DFT results

r²SCAN+rVV10 run on MgHg10TcTe4S8 (P1) finished: atomic volume = 28 Å³ per atom
DFT-r2SCAN run on Pd2Th5O12 (Cmmm, #65) finished: atomic volume = 14 Å³ per atom
r²SCAN+rVV10 run on PbCd9Be10Te20 (I-4, #82) finished: atomic volume = 28 Å³ per atom
r²SCAN+rVV10 run on Mg2Si5C5O4 (P3m1, #156) finished: atomic volume = 10 Å³ per atom
r²SCAN+rVV10 run on Ga2AlS4 (P6_3/mmc, #194) finished: atomic volume = 20 Å³ per atom
DFT-r2SCAN run on Sc5Ir4Ga (P4/m, #83) finished: atomic volume = 17 Å³ per atom
DFT-r2SCAN run on Ni4Al7Se2 (P-3m1) finished: atomic volume = 17 Å³ per atom
DFT-r2SCAN run on CaTi7N8 (Fm-3m, #225) finished: atomic volume = 10 Å³ per atom
r²SCAN+rVV10 run on Ta4H3 (I-43d, #220) finished: atomic volume = 11 Å³ per atom
DFT-HSE06 run on BeAl10Si5C4N12 (P3m1, #156) finished: atomic volume = 10 Å³ per atom
r²SCAN+U run on Ni15VSi8O32 (Cm, #8) finished: atomic volume = 10 Å³ per atom
DFT-r2SCAN run on Ag3Au5In (C2/m) finished: atomic volume = 18 Å³ per atom
r²SCAN+rVV10 run on rock salt rubidium bromide (Fm-3m, #225) finished: atomic volume = 40 Å³ per atom; vs lab value: volume = 40.65 Å³/atom (diffraction)
r²SCAN+U run on TlAl7Cr7HfSb8O48 (C2, #5) finished: atomic volume = 10 Å³ per atom
r²SCAN+rVV10 run on Sc5ZrN4 (P6_3/mmc, #194) finished: atomic volume = 14 Å³ per atom
r²SCAN+rVV10 run on Co3TiTa2Te6 (P31m, #157) finished: atomic volume = 24 Å³ per atom